HSE06 predicts that ZrSiO4 (space group I41/amd) has a theoretical E$_{g}$^dir of 6.73 eV and a theoretical band gap with SOC of 6.45 eV. Measurements on it find a band gap of 7.1 eV (estimate from synchrotron-excited luminescence spectra). HSE06 predicts that scheelite-type BaWO4 (space group I41/a) has a theoretical E$_{g}$^dir of 6.35 eV. HSE06 predicts that 2H-PbI$_{2}$ has a theoretical E$_{g}$^dir of 2.93 eV. Experiment gives it a band gap of 2.32 eV (298 K, direct). HSE06 gives tetragonal InCd$_{2}$CuS$_{4}$ (space group I-42m) a theoretical E$_{g}$^dir of 1.46 eV. HSE06 gives monoclinic Ga$_{2}$BaGe$_{2}$O$_{8}$ (space group P2$_{1}$/c) a theoretical E$_{g}$^dir of 5.33 eV, a mass per unit volume of 4.42 g cm⁻³ and a signed distance to the hull of all other phases (positive above) of -38 meV per atom. HSE06 gives Cu2ZnGeSe2S2 (space group Pmn21) a theoretical E$_{g}$^dir of 1.45 eV. Experiment gives Cu2ZnGeSe2S2 (alloy, I-4) a band gap of 1.69 eV (film, external quantum efficiency edge). HSE06 gives orthorhombic Ga$_{2}$Se$_{2}$S (space group Imm2) a theoretical E$_{g}$^dir of 2.28 eV. HSE06 gives InGaAsP (space group R3m) a theoretical E$_{g}$^dir of 1.11 eV, a theoretical band gap with SOC of 1.03 eV and a signed distance to the hull of all other phases (positive above) of 41 meV per atom. r²SCAN+U gives rhombohedral VMg$_{4}$O$_{5}$ (space group R-3m) a theoretical E$_{g}$^dir of 2.69 eV. HSE06 gives hexagonal AuLuO$_{2}$ (space group P6$_{3}$/mmc) a theoretical E$_{g}$^dir of 3.55 eV. r²SCAN+rVV10 gives monoclinic YSbSe$_{3}$ (space group P2$_{1}$/m) a theoretical E$_{g}$^dir of 1.44 eV. HSE06 gives trigonal La$_{2}$GeCl$_{2}$ (space group P-3m1) a theoretical E$_{g}$^dir of 1.00 eV.